In the lab, unstrained WCo3 (P63/mmc) shows a volume of 11.69 Å³/atom (diffraction). Within hybrid DFT (HSE06), D019 WCo3 (+3% biaxial strain in the (10-10) plane) (remark: doubtful: the cell isn't fully relaxed) is found to have a volume of 12.2 Å³/atom.
Within DFT-PBEsol, SrAgIn (Imm2) (-2.25% biaxial strain in the (001) plane) is found to have a volume of 25.9 Å³/atom.